Cs₂PoAt₆ in Fm3̄m by PET-MAD-S 1.6 (machine-learned potential) → mean atomic volume 52.7 Å^3/atom
MgZn3Se2Te2 in Cmm2 by HSE06 hybrid DFT → mean atomic volume 26.9 Å^3/atom
GaAgTe₂ in Pmn2₁ by r2SCAN meta-GGA → mean atomic volume 31.0 Å^3/atom [experimental value: GaAgTe2 (I-42d): volume 29.51 Å³/atom (diffraction)]
MnIn₃Zn₂S₈ in R3̄m by DFT (PBEsol) → mean atomic volume 20.2 Å^3/atom
TaNbZn6 in Pmm2 by HSE06 hybrid DFT → mean atomic volume 16.0 Å^3/atom
layered perovskite TiSr₂O₄ by r2SCAN+SOC → mean atomic volume 13.6 Å^3/atom [experimental value: volume 13.58 Å³/atom (diffraction)]
PbSi₄Ge₄C in P1 by DFT (PBEsol) → mean atomic volume 20.2 Å^3/atom
Hf₂S₃ in R3̄ by r2SCAN meta-GGA → mean atomic volume 20.3 Å^3/atom
Ru₄Ba₄As₃PF₄ in I4mm by r2SCAN meta-GGA → mean atomic volume 20.3 Å^3/atom
Fe6Pt5Ni in Immm by DFT (PBEsol) → mean atomic volume 13.0 Å^3/atom
HfZr3Ni4Au2 in Amm2 by PET-OMat-S (machine-learned potential) → mean atomic volume 16.4 Å^3/atom
PtRh₃V₂ in Cmmm by optPBE-vdW → mean atomic volume 14.1 Å^3/atom